DFT results

crystal & space group & case & theory & remark & result & experiment \\
\hline
La$_{2}$CrVO$_{6}$ & #148 & - & PBEsol+U & not the ground state & magnetization M 0.50 μB/atom & - \\
Pb2TiSnO6 & Fm-3m & - & DFT-PBEsol & - & mean atomic volume 12.8 Å³/atom & - \\
L10 NiPt & - & - & DFT-r2SCAN & without LO-TO splitting & top zone-centre optical mode 236 cm^-1 & - \\
KNa$_{3}$Ga$_{6}$ & #107 & -1.5% biaxial strain in the (001) plane & DFT (LDA) & doubtful & E(ε) − E(0) 3.550 meV atom⁻¹ & - \\
wurtzite AlAs & #186 & - & MACE-MPA-0 (machine-learned potential) & - & polycrystalline transverse sound velocity 3.095 km/s; Debye temperature derived from elastic moduli 360.3 K & AlAs (F-43m): Debye temperature 416 K (single crystal) \\
HfZrO$_{4}$ & #59 & +1% uniaxial strain along [010] & PET-OMAD-S (machine-learned potential) & - & mean atomic volume 11.0 Å³/atom & - \\
bct Sn & I4/mmm & -2.4% uniaxial strain along [100] & DFT (LDA) & - & electronic DOS in a window of about ±0.2 eV centered on the Fermi energy 0.540 states/eV per atom; mean carrier speed at the Fermi energy 15.09 10⁵ m/s & - \\
L12 TiPd$_{3}$ & - & - & DFT-r2SCAN & - & mean atomic volume 14.8 Å³/atom & volume 13.94 Å³/atom (diffraction) \\
Al$_{7}$P$_{4}$As$_{3}$ & #160 & - & DFT-PBE & - & ΔH$_{f}$ -0.56 eV per atom & - \\
ZrSnO$_{4}$ & #5 & on the lattice of GeSnO4 & DFT-HSE06 & - & theoretical lowest direct bandgap 4.328 eV & - \\
InGa$_{2}$PAs$_{2}$ & #156 & - & DFT-PBE & - & theoretical band gap 0.00 eV & - \\
rock-salt NiO & - & - & DFT-PBE & not the ground state & density 6.631 g cm⁻³; average nearest-neighbour interatomic distance 2.107 Å; unit-cell parameter a 4.214 Å; average nearest-neighbor distance at the 6-coordinate Ni site 2.107 Å & density 6.7 g/cm³ (approximate), a = 4.18 Å (NaCl type, phase in directionally solidified NiO-Gd2O3 eutectic, X-ray diffraction) \\
MnZrO$_{3}$ & #148 & +0.8% uniaxial strain along [1-100] & DFT-PBE & - & magnetization M 0.00 μB/atom & - \\
WFe & #65 & -3.6% biaxial strain in the (001) plane & EAM (force field) & - & mean atomic volume 13.2 Å³/atom & - \\
SnSiO4 & P-3m1 & - & HSE06@PBE & - & theoretical band gap 3.50 eV & - \\
CdAs & #61 & - & DFT-PBE & - & ΔH$_{f}$ -0.08 eV per atom & - \\
rock-salt InN & Fm-3m & - & SCAN & - & theoretical band gap 0.29 eV & InN (P63mc): band gap 0.7 eV (approximate) \\
CsCuI$_{3}$ & #20 & - & DFT-PBE & doubtful: it includes the strain energy of another functional's geometry & ΔH$_{f}$ -0.79 eV per atom & - \\
LiGaMo$_{2}$O$_{8}$ & #2 & -2.4% biaxial strain in the (010) plane & DFT-r2SCAN & - & E(ε) − E(0) 5.056 meV atom⁻¹; avg. in-plane stress (+ = tension) -2.462 GPa & - \\
Cd2ScAl3O8 & R-3m & - & MACE-MPA-0 (machine-learned potential) & - & C$_{44}$ 54.62 GPa; Poisson's ratio (Hill) 0.322; polycrystalline longitudinal sound velocity 7.016 km/s; polycrystalline transverse sound velocity 3.597 km/s; Debye temperature derived from elastic moduli 533.3 K & - \\
GeSiN2 & P-6m2 & - & DFT-PBEsol & - & electronic DOS in a window of about ±0.2 eV centered on the Fermi energy 0.455 states/eV per atom; mean carrier speed at the Fermi energy 5.137 10⁵ m/s & - \\
Ba$_{2}$TiPbO$_{6}$ & #225 & - & PW91 & doubtful & reciprocal of the direction-averaged inverse hole effective mass 0.958 m_e & - \\
Cr$_{2}$OSe & #166 & - & DFT-PBE & - & electronic DOS in a window of about ±0.2 eV centered on the Fermi energy 0.643 states/eV per atom; mean carrier speed at the Fermi energy 3.007 10⁵ m/s; spin polarization near the Fermi level 57.14 %; largest local spin magnetic moment μ$_{spin}$ 3.357 μ_B & - \\
Al$_{2}$PAs & #46 & - & SevenNet-l3i5 (machine-learned potential) & - & ΔH$_{f}$ -0.57 eV per atom & - \\
merenskyite (PdTe$_{2}$) & - & at 1 GPa & PET-MAD-S 1.6 (machine-learned potential) & - & enthalpy difference with respect to the pyrite-type structure -58.72 meV atom⁻¹ & - \\
Cr$_{2}$O$_{3}$S$_{3}$ & #35 & - & PBE+D3(BJ) & - & largest local spin magnetic moment μ$_{spin}$ 1.494 μ_B & - \\
Mg2PCl & R3m & - & DFT-r2SCAN & doubtful: it includes the strain energy of another functional's geometry & ΔH$_{f}$ -1.02 eV per atom & - \\
Pt2GeSi & Pmn21 & - & DFT-PBEsol & - & electronic DOS in a window of about ±0.2 eV centered on the Fermi energy 0.235 states/eV per atom & - \\
In$_{3}$ScN$_{4}$ & #160 & - & CHGNet 0.3.0 (machine-learned potential) & - & C$_{44}$ 18.54 GPa; Poisson's ratio (Hill) 0.393; polycrystalline longitudinal sound velocity 4.864 km/s; polycrystalline transverse sound velocity 2.039 km/s; Debye temperature derived from elastic moduli 273.7 K & - \\
LaScTiBiO$_{6}$ & #6 & - & DFT-PBEsol & - & minimum first-shell distance around O 1.792 Å; longest O bond length in the first coordination shell 2.199 Å & - \\
Ga3AlN4 & P3m1 & +2.4% biaxial strain in the (10-10) plane & HSE06@PBE & - & theoretical lowest direct bandgap 3.194 eV & Ga3AlN4 (alloy, P63mc): band gap 3.95 eV (film, 106 nm, 300 K, spectroscopic ellipsometry) \\
Fe$_{7}$Co$_{4}$Ni$_{3}$ & #123 & - & DFT-PBEsol & - & magnetization M 1.99 μB/atom & - \\